DFT results

Formula & Symmetry & Case & Theory & Result & measured \\
\hline
KNaZn3O4 & No. 8 & - & hybrid DFT (HSE06) & calculated lowest direct bandgap 2.828 eV & - \\
CsK2Ag3C6 & C2/m & on the lattice of RbK2Ag3C6 & evGW@r²SCAN & calculated lowest direct bandgap 5.013 eV & - \\
K2PdO2 & No. 36 & - & DFT (r2SCAN) & calculated lowest direct bandgap 1.835 eV & - \\
cubic TiS2 & - & shear strain of +3.38% between the [001] and [110] directions & HSE12s & calculated lowest direct bandgap 0.185 eV & - \\
C26H18N4Ni & No. 36 & at 1.5 gigapascals & hybrid DFT (HSE06) & calculated lowest direct bandgap 2.086 eV; reciprocal of the direction-averaged inverse hole effective mass 1.839 mₑ & - \\
K4ThS4 & No. 12 & - & SCAN & calculated lowest direct bandgap 2.459 eV & - \\
WSBr4 & No. 2 & - & HSE06+D3 & calculated lowest direct bandgap 2.322 eV & - \\
BeP2 & No. 14 & - & hybrid DFT (HSE06) & calculated lowest direct bandgap 1.807 eV & - \\
SnIBr2 & No. 12 & (001) biaxial strain, ε = -2% & GW (G0W0@r²SCAN) & calculated lowest direct bandgap 4.284 eV & - \\
PCl5 & No. 129 & - & HSEsol & calculated lowest direct bandgap 2.473 eV & - \\
WMo2Te6 & No. 187 & - & hybrid DFT (HSE06) & calculated lowest direct bandgap 1.344 eV & - \\
IAtCl2 & No. 2 & - & r²SCAN+D3(BJ) & calculated lowest direct bandgap 0.718 eV & - \\
Cu3Sc3SiSe8 & No. 81 & at the lattice parameters of Cu3Ga3SiSe8 & hybrid DFT (HSE06) & calculated lowest direct bandgap 2.588 eV & - \\
K2BrI & No. 123 & - & r²SCAN0 & calculated lowest direct bandgap 6.170 eV & - \\
Na2O & No. 136 & - & WC & calculated lowest direct bandgap 1.065 eV & - \\
B2 LiBr & - & - & PBEsol0 & calculated lowest direct bandgap 5.607 eV & LiBr (Fm-3m): band gap 7.6 eV \\
KNiO6I & No. 149 & under uniaxial strain of +1.2% in the [0001] direction & hybrid DFT (HSE06) & calculated lowest direct bandgap 3.266 eV; median optical transition energy E_med 6.434 eV; total energy per atom referenced to zero strain 0.467 meV atom⁻¹; tension-positive uniaxial stress 0.716 GPa & - \\
C2H7NS & No. 9 & at 1.5 gigapascals & DFT (LDA) & calculated lowest direct bandgap 3.574 eV & - \\
PbZrO3 & P21/m & - & DFT (r2SCAN) & calculated lowest direct bandgap 3.476 eV & - \\
LaAlB2O6 & No. 148 & - & hybrid DFT (HSE06) & calculated lowest direct bandgap 7.287 eV & - \\
Ga5NPAs3 & No. 8 & - & hybrid DFT (HSE06) & calculated lowest direct bandgap 0.698 eV & - \\
Cd6MgZnS6Se2 & No. 42 & (010) biaxial strain, ε = +3.6% & hybrid DFT (HSE06) & calculated lowest direct bandgap 1.753 eV & - \\
TlNO2 & P3121 & - & RS-DDH & calculated lowest direct bandgap 3.856 eV & - \\
SrCa4MgS6 & No. 12 & - & DFT (LDA) & calculated lowest direct bandgap 2.923 eV & - \\
In2ZrCl6 & No. 162 & - & SCAN0 & calculated lowest direct bandgap 3.965 eV & - \\
Sb4Se2S3 & C2/c & - & PBEsol+D3 & calculated lowest direct bandgap 0.517 eV & - \\
CsCdCO3H & No. 187 & - & HSE06@PBE & calculated lowest direct bandgap 2.272 eV & - \\
Ag3TlZrS4 & No. 215 & +1% biaxial (001) strain at constant perpendicular cell length & DD-PBE0 & calculated lowest direct bandgap 3.659 eV & - \\
BaSrGa4O8 & No. 1 & - & hybrid DFT (HSE06) & calculated lowest direct bandgap 4.784 eV & - \\
La2ScInO6 & No. 14 & at 3 gigapascals & r²SCANh & calculated lowest direct bandgap 5.335 eV & - \\
Al4AsSb3 & No. 121 & - & GW (G0W0@HSE06) & calculated lowest direct bandgap 1.859 eV & - \\
WCl6 & No. 162 & - & DD-r²SCANH & calculated lowest direct bandgap 3.152 eV & - \\